DFT results

compound & space group & system & method & remark & result & experiment \\
\hline
Na1 Pd4 Sb2 & R-3m, rhombohedral & - & SevenNet-0 (machine-learned potential) & - & G_Hill 12.70 GPa; aggregate Young's modulus Y (VRH) 35.69 GPa; c11 135.0 GPa; c12 89.59 GPa; c13 34.77 GPa; c33 58.78 GPa & - \\
Mo1 N2 Zr1 & P-3m1, trigonal & -1% uniaxial strain along [1-100] & GGA-PBE & - & volume 11.1 Å^3/atom & - \\
SrMg2Bi2 & P-3m1 & - & GGA-PBE & doubtful: it includes the strain energy of another functional's geometry & heat of formation -0.59 eV per atom & - \\
NaCl-type NaBr & - & - & DFT-LDA & - & bulk elastic modulus 27 GPa & bulk modulus = 19.47 GPa (298 K, isothermal) \\
Co2 Ni1 Ru1 Si8 & R3m, rhombohedral & -3% uniaxial strain along [0001], other dimensions held & GFN1-xTB (tight binding) & - & strain energy Es 6.825 meV atom⁻¹; uniaxial normal stress (compression negative) -5.450 GPa & - \\
cubic PbTiO3 & - & - & r2SCAN meta-GGA & - & volume 12.2 Å^3/atom & PbTiO3 (P4mm): volume = 12.62 Å³/atom (298 K, diffraction) \\
Mo5 N6 Ta1 & C2/m, monoclinic & +2.4% uniaxial strain along [010] & PET-MAD-S 1.6 (machine-learned potential) & - & strain energy Es 5.054 meV atom⁻¹; uniaxial normal stress (compression negative) 6.705 GPa & - \\
Bi2 Ni1 Te4 & - & ultrathin sheet & WC & - & electronic density of states near the Fermi level (within about 0.2 eV) 0.817 states/eV per atom & - \\
CrCuSeTe & P3m1 & +0.8% uniaxial strain along [0001] & GGA-PBEsol & - & electronic density of states near the Fermi level (within about 0.2 eV) 0.272 states/eV per atom; Fermi velocity averaged over the Fermi surface 3.292 10⁵ m/s; spin polarization ratio near the Fermi energy 67.93 %; maximum local spin moment 2.927 μ_B; strain energy Es 0.177 meV atom⁻¹ & - \\
rocksalt InAs & - & - & SevenNet-l3i5 (machine-learned potential) & - & bulk elastic modulus 58 GPa & bulk modulus = 40.6 GPa (rock-salt, high-pressure phase, extrapolated to zero pressure, EDXD) \\
Ag1 Cu1 Pt1 & P3m1, trigonal & - & PET-OMat-S (machine-learned potential) & - & G_Hill 53.41 GPa; aggregate Young's modulus Y (VRH) 143.3 GPa; c11 254.4 GPa; c12 114.6 GPa; c13 97.05 GPa; c33 234.1 GPa & - \\
B1 InP & - & - & GFN1-xTB (tight binding) & - & bulk elastic modulus 99 GPa & bulk modulus = 130 GPa (NaCl, high-pressure phase, extrapolated to zero pressure, ADXD) \\
C3 Si5 & Pm, monoclinic & at 3 GPa & DFT-LDA & - & calculated Eg 0.00 eV & - \\
ordered Hf0.5Zr0.5N & P4mm, tetragonal & -1% biaxial strain in the (001) plane & PET-MAD-S 1.6 (machine-learned potential) & - & strain energy Es 4.215 meV atom⁻¹; mean biaxial stress (tension positive) -5.830 GPa & - \\
F8 Fe1 Mn1 Rb2 & P21/c, monoclinic & - & PBE+U & - & volume 16.1 Å^3/atom & - \\
Li2SrCdSb2 & Pmc21 & - & GGA-PBEsol & - & orientationally averaged effective hole mass (harmonic average) 0.236 m_e; G_Hill 13.48 GPa; aggregate Young's modulus Y (VRH) 35.32 GPa; VRH Poisson's ratio 0.310; polycrystalline longitudinal sound velocity 3.125 km/s & - \\
Hg3S2Se & P31m & - & PET-OMat-S (machine-learned potential) & - & bulk elastic modulus 45 GPa & - \\
ordered W0.5Mo0.5GeSi & P4mm, tetragonal & - & DFT-LDA & - & electronic density of states near the Fermi level (within about 0.2 eV) 0.178 states/eV per atom & - \\
H1 P1 S3 Sn1 & - & ultrathin sheet & GGA-PBEsol & - & ionization potential 5.77 eV & - \\
LaCrO3 & Pnma & - & PBE+U & - & maximum local spin moment 2.880 μ_B & ordered moment = 2.8 μB (for Cr, give or take 0.2) \\
TiSi5N8 & I-4 & - & B3LYP & - & calculated minimum direct energy gap 4.563 eV & - \\
Ru1 W1 & P4/mmm, tetragonal & - & PET-OMat-S (machine-learned potential) & - & bulk elastic modulus 291 GPa & - \\
N2 Ti1 V1 W2 & C2221, orthorhombic & -1% biaxial strain in the (001) plane & r2SCAN meta-GGA & - & electronic density of states near the Fermi level (within about 0.4 eV) 0.398 states/eV per atom; strain energy Es 4.342 meV atom⁻¹; mean biaxial stress (tension positive) -5.922 GPa & - \\
fergusonite YNbO4 & C2/c, monoclinic & +0.75% uniaxial strain along [001] & vdW-DF & doubtful: this method may have relaxed the cell to another structure than the given one & volume 13.1 Å^3/atom & unstrained YNbO4 (C2/c): volume = 12.22 Å³/atom (diffraction) \\
Cr1 W7 & C2/m, monoclinic & - & PET-OMat-S (machine-learned potential) & - & frequency of the lowest Γ-point optical mode (negative values denote imaginary frequencies) 110.8 cm^-1 & - \\
ordered Ga0.5Al0.5P & P-4m2, tetragonal & - & DFT-LDA & - & volume 20.1 Å^3/atom & - \\
Au1 Pd1 & Imm2, orthorhombic & - & r2SCAN meta-GGA & - & volume 16.2 Å^3/atom & - \\
Hf1 Nb3 O8 & Immm, orthorhombic & +3.6% biaxial strain in the (010) plane & r2SCAN meta-GGA & - & electronic density of states near the Fermi level (within about 0.4 eV) 0.424 states/eV per atom; strain energy Es 48.53 meV atom⁻¹; mean biaxial stress (tension positive) 17.11 GPa & - \\
Ga1 Se1 & - & ultrathin sheet & HSE06@PBE & - & ionization potential 6.28 eV & - \\
rocksalt SnS & Fm-3m, cubic & - & PET-MAD-S 1.6 (machine-learned potential) & - & volume 24.8 Å^3/atom & volume = 24.39 Å³/atom (diffraction) \\
zinc-blende SnC & F-43m & - & PET-MAD-S 1.6 (machine-learned potential) & - & relative energy E_rel (reference: R3m structure) 0.11 meV atom⁻¹ & - \\
AgCoO2 & R-3m & +1.5% uniaxial strain along [0001], other dimensions held & r2SCAN meta-GGA & without LO-TO splitting & highest-frequency Γ mode without LO–TO splitting 644 cm^-1 & - \\